[Hartree-Fock] Ge1 Pt1 S2 Se1 (C2/m), P dopant on a S site (2-fold site), 12.5% P: calculated gap between filled and empty levels = 7.755 eV
[rMS-RPBEl] B6 Cr1 V2 (10-10) (P6/mmm), 17.8 Å film (remark: doubtful: it includes the strain energy of another functional's geometry): surface energy = 3.09 J/m2
[HSE06] Rh2NiAl3 (P4/mmm): bulk modulus = 201 GPa
[PBEsol] As1 Nb1 Te1 (C2/m), Mo dopant on a Nb site, 1 in 10: density of states within about 0.4 eV of the Fermi level = 0.681 states/eV per atom
[HSE06] ZnSnPSb (Cc), (010) surface, 4.2 Å film: calculated band gap = 1.25 eV
[PBEsol] Ag1 Au1 K2 Te4 Zr1 (C222): volume = 31.8 Å³/atom
[HSEsol] Co1 Hf1 Mo1 Ti1 (110) (F-43m), 6.6 Å film: density of states within about 0.2 eV of the Fermi level = 0.839 states/eV per atom
[r2SCAN] B4 Ga1 P5 (Imm2), neutral vacancy on the B sublattice (site 2 of 2), 30-atom cell, from the pure elements: formation energy = 3.94 eV
[r2SCAN] La2Ni3Ga2 (P21/m), neutral Ni-on-Ga antisite, 28-atom cell: density of states within about 0.4 eV of the Fermi level = 0.666 states/eV per atom
[r2SCAN+rVV10] Ir1 Ni1 O6 Sr2 (I4/m): largest spin moment on one atom = 1.774 μB
[PBEsol] Ag1 Ho1 Te2 (P-42₁m): formation energy = -0.88 eV/atom
[r2SCAN] B2 Ba2 O6 Sr1 (C2/m), neutral interstitial Li atom, 33-atom cell: largest shift of a host atom = 0.322 Å
[HISS] Co2 La1 (11-20) (P6/mmm), 5.8 Å film: calculated band gap = 0.00 eV
[HSE06] B11 TiAu (P4/nmm), Ge substituting for Au, 1 in 16: substitution energy = 0.33 eV
[HSE12s] C6 Hf2 Ta3 V1 (100) (C2/m), 4.7 Å film: density of states within about 0.2 eV of the Fermi level = 0.390 states/eV per atom
[OFR2] Ga2 Ir2 La1 Sr1 (P-3m1) (remark: doubtful: it includes the strain energy of another functional's geometry): formation energy = -0.68 eV/atom
[PBEsol] Ag2 S3 Te1 Tl2 (P1): volume = 26.9 Å³/atom
[r2SCAN] As1 Gd6 O8 (Cm), close pair (remark: doubtful: the cells may differ in a second way, such as a distortion that only some of them made, so their differences needn't come from the stated change): interaction energy of the pair (negative for attraction) = -7.506 eV
[r2SCAN] Cu5 Ge1 (Cmmm), neutral Ge on the Cu site (site 1 of 3), 36-atom cell: density of states within about 0.4 eV of the Fermi level = 0.279 states/eV per atom
[r2SCAN] Al1 Cd1 S1 Sb1 (R3m): mean electron effective mass = 0.16 m_e
[r2SCAN] In5 Nb2, slab model of the (100) surface, about 10 Å thick, with Zn for the outermost In: density of states within about 0.2 eV of the Fermi level = 0.781 states/eV per atom
[r2SCAN] MgZn2O3 (P-3m1), Mn substituting for Zn (site 2 of 2), 1 in 16: calculated widest gap near the Fermi level = 0.845 eV, calculated gap between filled and empty levels = 0.559 eV; vs lab value: MgZn2O3 (alloy, P63mc): band gap 3.99 eV (film, optical transmission)
[r2SCAN+rVV10] Ga3 In1 S1 Se3, two-dimensional structure: ionization energy = 6.16 eV
[HSE06+D3(BJ)] Cl3 Li1 Zn1 (Cmc2₁), two-dimensional structure, 2 layers: ionization energy = 8.76 eV
[r2SCAN] Ag2 Al4 Mo1 Nb1 (Pmm2), neutral Mo on the Al site (site 4 of 4), 32-atom cell: mean outward shift of the defect site's first shell of neighbours = -0.018 Å, largest shift of a host atom = 0.185 Å
[PBEsol] Ge1 Si2 Sn1 (R3m), Sb dopant on a Sn site (site 1 of 2), 1 in 8: substitution energy = 0.59 eV
[r2SCAN] Be1 Ca2 N2 (I4/mmm), O dopant on a N site, 1 in 10: substitution energy = -2.37 eV
[PBEsol] Hf1 Mg3 N6 Ti2 (C2/m): elastic Debye temperature = 779.5 K
[BEEF-vdW] Bi2 O9 Si3 (P6₃/m), Mn dopant on a Si site, 1 in 6: net spin moment of the cell = 3 μB, largest spin moment on one atom = 2.552 μB
[LDA] Co1 Sn1 Ti1 (Pnma): density of states within about 0.4 eV of the Fermi level = 0.598 states/eV per atom
[r2SCAN+rVV10] Pt2 S1 Se2 Te1 (P2₁), two-dimensional structure, 1 layer: hole mass (harmonic mean over directions) = 0.690 m_e
[HISS+SOC] Si2 Ti2 W1 (101) (P4/mbm), 10.6 Å film (remark: doubtful: it includes the strain energy of another functional's geometry): surface energy = 2.89 J/m2